Computed values

Ti3Mo3Co7 [R3m, No. 160], biaxial ε_∥ = -1.5%, (11-20) plane by PBEsol => c lattice constant 24.66 angstrom, D_calc 8.950 g cm⁻³, nearest-neighbor distance averaged over all atoms 2.408 angstrom, distance from cobalt to the closest atom in its first coordination shell 2.316 angstrom, distance from Co to its farthest first-shell neighbor 2.851 angstrom, strain along the (11-20) plane normal 1.124 %
α-LiAlO2 [R-3m, No. 166], biaxial ε_∥ = -0.5%, (11-20) plane by LDA => c lattice constant 13.90 angstrom, D_calc 3.546 g cm⁻³, nearest-neighbor distance averaged over all atoms 1.933 angstrom, distance from lithium to the closest atom in its first coordination shell 2.060 angstrom, distance from Li to its farthest first-shell neighbor 2.066 angstrom, strain along the (11-20) plane normal 0.150 %; vs lab value: unstrained LiAlO2 (R-3m): a = 2.8, c = 14.216 Å (powder, X-ray diffraction); unstrained LiAlO2 (α, R-3m): density 3.41 g/cm³
KScO2 [R-3m, No. 166], +1.5% strain applied along the [1-100] axis by PBEsol => c lattice constant 18.16 angstrom, D_calc 3.537 g cm⁻³, nearest-neighbor distance averaged over all atoms 2.281 angstrom, distance from oxygen to the closest atom in its first coordination shell 2.144 angstrom, distance from O to its farthest first-shell neighbor 2.166 angstrom, average transverse strain -0.301 %; vs lab value: unstrained KScO2 (α-NaFeO2 type, R-3m): a = 3.22, c = 18.3 Å (powder), density 3.46 g/cm³ (powder)
BaAlSiH [P3m1, No. 156], biaxial ε_∥ = +1%, (10-10) plane by PBEsol => c lattice constant 5.136 angstrom, D_calc 3.874 g cm⁻³, nearest-neighbor distance averaged over all atoms 2.146 angstrom, distance from hydrogen to the closest atom in its first coordination shell 1.753 angstrom, distance from H to its farthest first-shell neighbor 1.753 angstrom, strain along the (10-10) plane normal -0.514 %
Pb2MoWO8 [I-4, No. 82], -3% strain applied along the [110] axis by PBEsol => c lattice constant 12.07 angstrom, D_calc 7.783 g cm⁻³, nearest-neighbor distance averaged over all atoms 1.915 angstrom, distance from lead to the closest atom in its first coordination shell 2.544 angstrom, distance from Pb to its farthest first-shell neighbor 2.642 angstrom, average transverse strain 1.058 %; vs lab value: unstrained PbMo0.5W0.5O4 (alloy, tungstenian wulfenite (chillagite), I41/a): density 7.5 g/cm³ (single crystal, natural mineral, specific gravity, W:Mo about 1:1)
Hf3ZrSi4S4 [I4mm, No. 107], biaxial ε_∥ = -0.8%, (100) plane by PBE => c lattice constant 16.11 angstrom, D_calc 7.200 g cm⁻³, nearest-neighbor distance averaged over all atoms 2.582 angstrom, distance from sulfur to the closest atom in its first coordination shell 2.632 angstrom, distance from S to its farthest first-shell neighbor 3.168 angstrom, strain along the (100) plane normal 0.402 %
Pb2ZrNbO6 [P4/mmm, No. 123], -1.2% strain applied along the [100] axis by PBEsol => c lattice constant 4.096 angstrom, D_calc 8.431 g cm⁻³, nearest-neighbor distance averaged over all atoms 2.183 angstrom, distance from lead to the closest atom in its first coordination shell 2.858 angstrom, distance from Pb to its farthest first-shell neighbor 2.921 angstrom, average transverse strain 0.519 %
hcp Cd [P63/mmc, No. 194], biaxial ε_∥ = -3%, (10-10) plane by PBEsol => c lattice constant 5.466 angstrom, D_calc 8.882 g cm⁻³, nearest-neighbor distance averaged over all atoms 2.853 angstrom, distance from cadmium to the closest atom in its first coordination shell 2.853 angstrom, distance from Cd to its farthest first-shell neighbor 3.533 angstrom, strain along the (10-10) plane normal 5.851 %; vs lab value: unstrained Cd (distorted hcp, P63/mmc): density 8.64 g/cm³; unstrained Cd (hcp, P63/mmc): a = 2.979, c = 5.617 Å (298 K)